| formula | symmetry | case | functional | remark | result | lab value |
|---|---|---|---|---|---|---|
| rhombohedral Hf₃RhS₆ | R-3 | - | TM | doubtful: it includes the strain energy of another functional's geometry | ΔEf -1.4 eV per atom | - |
| Cr3Si-type V₃Pt | - | Ru substitutional on vanadium, 1 out of 24 | HSE06 hybrid DFT | - | density of states within about 0.4 eV of the Fermi energy 0.747 states/eV per atom | - |
| hexagonal NbPtCu | P-6m2 | (11-20) surface plane, film 10.8 angstroms in thickness | HSE06 hybrid DFT | doubtful: it includes the strain energy of another functional's geometry | surface energy 2.4 J/m^2 | - |
| monoclinic Ta₃WCu₄Al₄ | Cm | Hf substitutional on Ta (next to 7 Al, 5 Cu, 1 Ta and 3 W), 1 out of 9 | DFT (PBEsol) | - | substitutional energy -0.2 eV | - |
| monoclinic Ti₃Cu₂Al₄ | C2/m | (010) surface plane, film 4.2 angstroms in thickness | r2SCAN meta-GGA | - | mean nearest-neighbour (NN) spacing 2.611 angstrom; extent of the slab's atomic coordinates along the surface normal 2.623 angstrom; smallest interatomic separation 2.572 angstrom | - |
| monoclinic YAl₃O₆ | C2/c | (001) surface plane, film 10.2 angstroms in thickness | HSE06 hybrid DFT | - | E_vac − E_CBM 1.9 eV | - |
| tetragonal Pd₅AuCu₂ | I4/mmm | neutral interstitial N atom, 32-atom supercell, referenced to the pure elements | r2SCAN+rVV10+SOC | - | defect formation energy 1.7 eV | - |
| tetragonal Ag₂GaAlO₄ | I-4 | - | MACE-MPA-0 (machine-learned potential) | doubtful: the cell is unstable against strain in DFT | compression modulus 94 GPa | - |
| Hf8C4N3 | C2/m | - | HISS | - | density of states within about 0.4 eV of the Fermi energy 0.189 states/eV per atom | - |
| rhombohedral IrCo₂AgAl₄ | R-3m | (11-20) surface plane, film 6.3 angstroms in thickness | SevenNet-l3i5 (machine-learned potential) | - | surface energy 1.4 J/m^2 | - |
| rhombohedral CuSnO₃ | R-3 | - | r2SCAN meta-GGA | - | density of states within about 0.4 eV of the Fermi energy 0.460 states/eV per atom; spin polarisation of the electronic states near the Fermi level -99.91 %; maximum spin magnetic moment on a single atom 0.659 μB | - |
| monoclinic ScMnF₅ | C2/c | neutral F self-interstitial, 28-site supercell | DD-RSH-CAM | - | calculated gap between the highest occupied and lowest unoccupied levels 3.604 eV; total spin magnetic moment of the cell 19 μB; maximum spin magnetic moment on a single atom 4.460 μB | - |
| chalcopyrite AgAlS2 | I-42d | - | r2SCAN meta-GGA | - | mean atomic volume 21 Å³ per atom | volume 20.80 Å³/atom (diffraction) |
| C15 NbCo₂ | - | - | r2SCAN+SOC | - | density of states within about 0.4 eV of the Fermi energy 1.434 states/eV per atom | - |
| triclinic RhSi₃As₂ | P1 | Ru substitutional on Rh (site 1 of 2), 1 out of 6 | HSE06 hybrid DFT | doubtful: it includes the strain energy of another functional's geometry | substitutional energy 1.3 eV | - |
| cubic Sr₃InO | Pm-3m | - | vdW-DF-cx | - | mean atomic volume 27 Å³ per atom | - |